Calculated properties

Calculations on ordered Mg0.2Cd0.8Se (R3m) with PET-OMat-S (machine-learned potential) yield a min. optical phonon freq. at Γ (imag. as negative) of 25.10 cm-1.
With DFT-PBE, we obtain for C49-titanium disilicide a mean atomic volume of 14.4 Å3/atom. Experiment gives TiSi2 (Fddd) a volume of 14.14 Å³/atom (diffraction).
With DFT-PBEsol, we obtain for a freestanding sheet of BrCdCl3Mn a mean nearest-neighbour (NN) spacing of 2.566 Å, a vertical distance between the top and bottom atoms of 3.015 Å, a cell length a of 3.750 Å, a lattice constant b of 6.560 Å, an average nearest-neighbor distance around Cl (CN = 3) of 2.576 Å and an average nearest-neighbor distance around Br (CN = 3) of 2.709 Å.
With MACE-MPA-0 (machine-learned potential), we obtain for AlIn2O6Sc (Cm) (remark: doubtful: this method may have relaxed the cell to another structure than the given one) a bulk modulus B0 of 77 GPa.
With HSE06@PBE, we obtain for the point defect S_i^0 in 2H-molybdenum(IV) sulfide (P6_3/mmc) (under +0.75% of biaxial strain in the (0001) plane, 24-atom cell) a computed widest gap in the density of states around EF of 0.876 eV and a computed energy of the lowest unoccupied state relative to the highest occupied state of 0.876 eV.
Calculations on CdZnSSe (R3m) with HSE06@PBE yield a computed widest gap in the density of states around EF of 2.139 eV and a computed energy of the lowest unoccupied state relative to the highest occupied state of 2.139 eV. When Cd0.5Zn0.5S0.5Se0.5 (wurtzite, P63mc) is measured, the band gap is 2.43 eV (film, 300 K, optical transmission).
With PET-OMat-S (machine-learned potential), we obtain for InNi4Sb (P-6m2) a ΔHf of -0.08 eV/atom.
With TPSS, we obtain for a sheet of In4Se3S (Cm) (2 layers) (remark: doubtful) an E_vac − E_VBM of 5.72 eV.
Calculations on a (11-20) slab of zinc silicon nitride (ZnSiN2) (R3m) (7.6 Å film) with DFT-PBEsol yield an electron affinity (EA) of 4.34 eV.
With DFT (LDA), we obtain for Hf6CoNi3Si6 (Cm) (remark: doubtful: it includes the strain energy of another functional's geometry) a ΔHf of -0.94 eV/atom.
With DFT-PBE, we obtain for Cr3Fe (Fm-3m) (remark: not the ground state) a mean atomic volume of 11.4 Å3/atom.
Calculations on ordered Ge1.5Si1.5N4 (Pm) with DFT-PBE yield a cell length a of 7.902 Å, a lattice constant b of 3.029 Å and a c-axis length of 7.931 Å.
With DFT (LDA), we obtain for the point defect S_Cl (13-fold site) in ordered Ba0.5Ca0.5FCl (P4mm) (12.5% S) a M_tot per cell of 0.998 μ_B and a maximum site-projected spin moment of 0.422 μ_B.
With DFT-PBE, we obtain for Al2B3GaP6 (Cm) a D_calc of 2.928 g/cc, a mean nearest-neighbour (NN) spacing of 2.087 Å, a cell length a of 6.130 Å, a lattice constant b of 10.62 Å, a c-axis length of 6.300 Å and a conventional-cell β of 108.9 degrees.
Calculations on a (100) slab of CuRbTe (P4/nmm) (11.8 Å film) with DFT-PBE yield an E_vac − E_VBM of 2.83 eV.
With DFT-PBEsol, we obtain for the (100) surface of RuAuGe2 (Pmn21) (3.7 Å film) a mean nearest-neighbour (NN) spacing of 2.486 Å, a film thickness measured between the outermost atomic centers of 2.637 Å and a minimum interatomic distance of 2.486 Å.